According to PBEsol, CaMg2Sb2 (P-3m1) (uniaxial [1-100] strain of -1.2%) has an atomic volume of 27.6 Å³ per atom. When unstrained CaMg2Sb2 (P-3m1) is measured, the volume is 28.51 Å³/atom (diffraction).
At the PBE+D3 level, ordered Ga0.5Al1.5NAs (R3m) shows an E_form of -0.44 eV/atom.